ordered AlSb<sub>0.5</sub>As<sub>0.5</sub> in P-4m2, No. 115 | PET-MAD-S 1.6 (machine-learned potential) | elastic tensor component C<sub>44</sub>: 43.85 GPa
YCu in Pm-3m | DFT (r2SCAN) | mean atomic volume: 21 Å3/atom
WMo<sub>5</sub>C<sub>6</sub> in Amm2, No. 38, -0.5% uniaxial strain along [001] | DFT (PBEsol) | density of states within about 0.4 eV of the Fermi energy: 0.212 states/eV per atom | strain energy: 0.454 meV atom⁻¹ | σ (uniaxial, tension positive): -2.884 GPa
HfSn<sub>3</sub>O<sub>8</sub> in P-42m, No. 111 | PET-OMAD-S (machine-learned potential) | mean atomic volume: 11 Å3/atom
Ga6P5As in Cm | DFT (PBE) | mean atomic volume: 22 Å3/atom
MnSeO4 in Pnma | PBE+U | mean atomic volume: 14 Å3/atom; vs measured: volume = 13.39 Å³/atom (diffraction)
K<sub>4</sub>BeP<sub>2</sub> in R-3m, No. 166 | DFT (PBE) | mean atomic volume: 33 Å3/atom; vs measured: volume = 32.36 Å³/atom (diffraction)
ordered WS<sub>1.5</sub>Se<sub>0.5</sub> in P3m1, No. 156 | GW (G0W0 from LDA) (remark: doubtful) | theoretical electronic band gap: 1.3 eV